Computed values

TiAu2 in I4/mmm, -0.8% biaxial strain in the (001) plane
functional: GGA-PBEsol
a-axis lattice constant: 3.386 Å
lattice parameter c: 8.517 Å
volumetric mass density: 15.03 g/cm³
mean nearest-neighbour distance: 2.774 Å
d_min(Ti–first shell): 2.774 Å
longest Ti–neighbour distance in the first coordination sphere: 2.857 Å
lab value: unstrained TiAu2 (I4/mmm): a = 3.419 Å

InGaY2N4 in I-4, at 10 GPa
functional: HSE06@PBE
computed band gap: 3.1 eV

Sc3Ga2N5 in C2/m
functional: GGA-PBE
computed band gap: 0.9 eV

B2NP in Cmm2, at 3 GPa
functional: r2SCAN+D3(BJ)
V/N: 12 Å³/atom

wurtzite ZnS in P63mc
functional: SevenNet-0 (machine-learned potential)
V/N: 20 Å³/atom
lab value: volume 19.81 Å³/atom (diffraction)

HfZrO4 in P-4m2, +3% uniaxial strain along [110], other dimensions held
functional: SevenNet-0 (machine-learned potential)
strain energy per atom: 13.57 meV atom⁻¹
axial stress under uniaxial loading (tensile positive): 12.52 GPa

Sn4S2SeTe, sheet, on the lattice of Ge4S2SeTe
functional: GGA-PBE
hole effective mass (harmonic mean over directions): 0.176 m_0

MoW3S8 in Imm2, -3% biaxial strain in the (010) plane
functional: PET-MAD-S 1.6+D3(BJ) (machine-learned potential)
strain energy per atom: 31.79 meV atom⁻¹
half-trace of the in-plane stress tensor (compression negative): -9.666 GPa

Ti3Mn3InSb in Amm2, +2.4% biaxial strain in the (001) plane
functional: optB88-vdW
remark: doubtful
computed band gap: 0.0 eV

GaAl2P2As in Cm
functional: SevenNet-l3i5 (machine-learned potential)
Hill-averaged shear modulus GH: 37.26 GPa
Hill Young's modulus EH: 96.06 GPa

InGaS2, sheet, +1% uniaxial strain along a shortest lattice vector, other dimensions held
functional: GGA-PBEsol
hole effective mass (harmonic mean over directions): 3.446 m_0

rock-salt LiBr in Fm-3m
functional: HSE
computed band gap: 6.1 eV
lab value: band gap 7.6 eV (rock salt, mostly low-temperature values)

rhombohedral Bi in R-3m
functional: DFT-LDA
V/N: 33 Å³/atom
lab value: volume 34.99 Å³/atom (4 K, diffraction)

CoZnO2 in P3m1, spins ferromagnetic
functional: r²SCAN
V/N: 12 Å³/atom

GaVC2 in P3m1
functional: GGA-PBE
a-axis lattice constant: 3.286 Å
lattice parameter c: 15.82 Å
volumetric mass density: 4.873 g/cm³
mean nearest-neighbour distance: 1.932 Å

MgZnIn4N4F4 in F-43m
functional: SevenNet-0 (machine-learned potential)
remark: without LO-TO splitting
ω_max(Γ): 555 1/cm